Computed values

* CsScCdCl6 [P312]: r²SCAN+SOC formation enthalpy -2.09 eV per atom
* delafossite ScCuO<sub>2</sub> [No. 166], +1.5% biaxial strain in the (11-20) plane: rigid-ion Morse (force field) mean atomic volume 13.0 Å3/atom [observed: unstrained ScCuO2 (R-3m): volume 12.75 Å³/atom (diffraction)]
* LaAgCdSb<sub>2</sub> [No. 156], at 4 GPa: hybrid DFT (HSE06) mean atomic volume 27.0 Å3/atom
* GdGa3O6 [R3], -1.2% uniaxial strain along [0001]: DFT (r2SCAN) lowest optical phonon frequency at Γ (imaginary shown as negative) 125.3 cm^-1
* Cu<sub>3</sub>Sc [No. 139]: DFT (r2SCAN) bulk resistivity × MFP, basal plane 9.988 10⁻¹⁶ Ω m², ρλ along the c-axis 19.61 10⁻¹⁶ Ω m²
* K<sub>2</sub>Na<sub>2</sub>TiTe<sub>4</sub> [No. 21], +1% biaxial strain in the (100) plane: DFT (PBEsol) mean atomic volume 39.7 Å3/atom
* otavite (CdCO<sub>3</sub>): DFT (PBEsol) calculated band gap 2.76 eV
* Nb8V [I4/mmm]: rev-vdW-DF2 electronic density of states near the Fermi level (within about 0.2 eV) 1.534 states/eV per atom
* MgZnTe<sub>2</sub> [No. 122], +1% biaxial strain in the (110) plane, other dimensions held: HSEsol+SOC calculated smallest valence-to-conduction band gap at the same k-point 2.313 eV, strain energy 1.922 meV per atom, direction-averaged in-plane stress σ<sub>ip</sub> (positive for tension) 0.987 GPa
* Ti<sub>5</sub>Pd [No. 65], +2% uniaxial strain along [100]: DFT (r2SCAN) d<sub>max</sub> from Pd to its first coordination shell 2.757 Å, average transverse strain -0.771 %
* MgZnO<sub>2</sub> [No. 12], -1% uniaxial strain along [010]: DFT (LDA) strain energy 0.830 meV per atom, σ (uniaxial, tension positive) -2.921 GPa
* FePb<sub>2</sub> [No. 69]: BLYP electronic density of states near the Fermi level (within about 0.4 eV) 1.000 states/eV per atom, maximum spin magnetic moment on a single atom 2.666 μ_B